First-principles data

Ru$_3$Ni$_5$Ge$_2$Si$_2$ (No. 156), +1.6% biaxial strain in the (0001) plane by r2SCAN → density of states within about 0.4 eV of the Fermi level 0.597 states/eV per atom
alpha-quartz GeO2 (P3221) by HSE06@PBE → theoretical band gap 5.1 eV [expt.: band gap 6.6 eV (hexagonal, quartz type)]
BaSrBiCl (No. 123) by PBEsol → energy of formation -1.5 eV per atom
half-Heusler ErNiSb (F-43m) by PET-OMat-S (machine-learned potential) → volume 21 Å³ per atom [expt.: volume 20.55 Å³/atom (diffraction)]
Al2PAs (R3m), -1.2% biaxial strain in the (11-20) plane by PBEsol → lattice constant a 3.914 Å, lattice constant c 19.08 Å, density 3.114 g/cm³, mean distance to the nearest neighbour 2.375 Å, shortest distance from As to its first shell of neighbours 2.416 Å, longest distance from As to its first shell of neighbours 2.437 Å
ordered SnS0.25Se0.25Te0.5 (Pm) by LDA → volume 27 Å³ per atom
InTe (Fm-3m), +1% biaxial strain in the (001) plane by SevenNet-0 (machine-learned potential) → volume 32 Å³ per atom [expt.: unstrained InTe (Fm-3m): volume 29.22 Å³/atom (diffraction)]
L10 NiCu (No. 123), +0.5% uniaxial strain along [110] by PET-OMat-S (machine-learned potential) → energy relative to the unstrained cell 0.096 meV/atom, uniaxial stress, positive in tension 0.532 GPa
strontium fluoride (No. 62) by PBE → theoretical band gap 7.1 eV
InGaAl2N4 (P3m1), -0.5% uniaxial strain along [1-100] by PBEsol → lattice constant a 3.212 Å, lattice constant c 10.58 Å, density 5.157 g/cm³, mean distance to the nearest neighbour 1.927 Å, shortest distance from N to its first shell of neighbours 1.869 Å, longest distance from N to its first shell of neighbours 2.180 Å
Cd$_3$HgTe$_4$ (No. 8) by HSE06@PBE → theoretical smallest direct gap 1.018 eV [expt.: Cd0.75Hg0.25Te (alloy, F-43m): optical gap 1.15 eV (film, electrodeposited as x = 0.72, annealed at 300 C with Hg loss, optical absorption)]
trigonal tellurium (No. 152), +2% biaxial strain in the (0001) plane by PBE+D3(BJ) (remark: doubtful: the gap is so narrow that the bands may be crossed or inverted) → theoretical band gap 0.1 eV [expt.: unstrained Te (P3121): band gap 0.34 eV (direct)]
scandium aluminate (No. 146), -0.5% biaxial strain in the (0001) plane by rigid-ion Morse (force field) → volume 10 Å³ per atom [expt.: unstrained ScAlO3 (Pnma): volume 9.30 Å³/atom (283 K, diffraction)]
B2 TiAu (Pm-3m) by LDA (remark: doubtful) → volume 16 Å³ per atom [expt.: volume 17.23 Å³/atom (diffraction)]
Sn3PtS8 (R-3m), +1.6% biaxial strain in the (0001) plane by PET-OMAD-S (machine-learned potential) (remark: without LO-TO splitting) → top optical phonon 328 cm⁻¹
HgZnTe2 (P3m1) by PET-OMat-S+D3(BJ) (machine-learned potential) → volume 32 Å³ per atom